DFT results

1. chalcopyrite cadmium silicon diarsenide: Boltzmann equation in r2SCAN+rVV10 off-diagonal fraction κOD/κL at 300 K (BTE, r2SCAN) 2.00 %, ratio of maximum to minimum directional lattice thermal conductivity at 300 K from the Boltzmann transport equation with the r2SCAN functional 1.13, lattice thermal conductivity along the least conductive direction at 300 K (BTE, r2SCAN) 6.87 W m-1 K-1, mean fractional phonon linewidth at T = 300 K from r²SCAN Boltzmann transport calculations 1.00 %, κl,avg (300 K, phonon BTE, r2SCAN) 7.45 W m-1 K-1, average lattice thermal conductivity at 300 K for a grain size of 20 nm (r2SCAN+rVV10) 1.708 W m-1 K-1
2. ordered GaTe0.25Se0.75 [P6_3mc, hexagonal]: r2SCAN+rVV10 a-axis lattice thermal conductivity at 300 K (r2SCAN, phonon BTE) 17.88 W m-1 K-1, b-axis κl at T = 300 K obtained by solving the BTE with the r²SCAN functional 17.88 W m-1 K-1, r2SCAN BTE lattice thermal conductivity along c at 300 K 0.82 W m-1 K-1, κ-weighted median phonon MFP (r2SCAN, BTE, 300 K) 108.0 nm, isotopically pure average lattice thermal conductivity at 300 K (r2SCAN, BTE) 12.77 W m-1 K-1, 4ph scattering rate Γ_4ph normalised by the total rate for heat-carrying modes at 300 K (BTE with r2SCAN force constants) 9.0 %
3. AlZr3O [Pm-3m, cubic]: r²SCAN (remark: the magnetic order is undecided) maximum local magnetic moment 0.09 μB, volume magnetization μ0M 0.10 T, absolute spin polarisation at the Fermi level 5 %, E(lowest non-FM order) − E(FM) 1 meV per magnetic atom
4. WLuO4 [P2/c, monoclinic]: r2SCAN+U (remark: without LO-TO splitting) ω_max(Γ) 822 cm-1
5. RuY2NaO6 [P2_1/c, monoclinic]: r²SCAN shear modulus of elasticity 65 GPa, elastic modulus 165 GPa
6. Suzuki phase CdNa6Cl8: HSE magnetization M 0.00 μB/atom
7. Tb2SrO4 [Pnma, orthorhombic]: HSE (remark: 4f levels left out) calculated minimum direct energy gap 5.16 eV
8. AlCdAgTe3 [C222_1, orthorhombic]: r2SCAN+rVV10 mass density 5.52 g/cc, energy above the lowest-energy combination of other phases 4 meV atom⁻¹, cohesive energy (E_coh) 3.06 eV per atom
9. Pd5Te6 (11-1) [C2/m, monoclinic]: r2SCAN+rVV10 surface energy σ 0.52 J m⁻²
10. Sr3CuZn2 [Pnma]: r²SCAN mass density 4.10 g/cc, energy above the lowest-energy combination of other phases 20 meV atom⁻¹, cohesive energy (E_coh) 2.18 eV per atom, electronic density of states at the Fermi level N(EF) 0.57 per eV per atom
11. LaAuO2 [P63/mmc]: r²SCAN calculated minimum direct energy gap 2.98 eV
12. TaTe2 [P63mc]: r2SCAN, with independent particles film k at 365 nm 1.40, n (film, λ = 365 nm) 3.98
13. triiron aluminide [Fm-3m, cubic], j: 0.3, double counting: fixed, bands: r2scan, kelvin: 600: r2SCAN+DMFT at 600 K with J = 0.3 eV and a fixed double counting relative change in ρ at one-tenth of the assumed scattering rate 38 %, κel (DMFT, PM phase, T = 600 K) 9.8 W m-1 K-1
14. FeAg2GeS4 [Pmn2_1, orthorhombic]: r²SCAN mass density 4.58 g/cc, energy above the lowest-energy combination of other phases 4 meV atom⁻¹, cohesive energy (E_coh) 3.64 eV per atom
15. Sc2SiAs [Cmcm, orthorhombic]: r²SCAN volume 19.4 A^3/atom
16. zinc-blende CoO [F-43m]: r²SCAN ΔEf -1.12 eV per atom [lab value: CoO (Fm-3m): formation enthalpy -237.7 kJ/mol (298 K, Kubaschewski thermochemical tables)]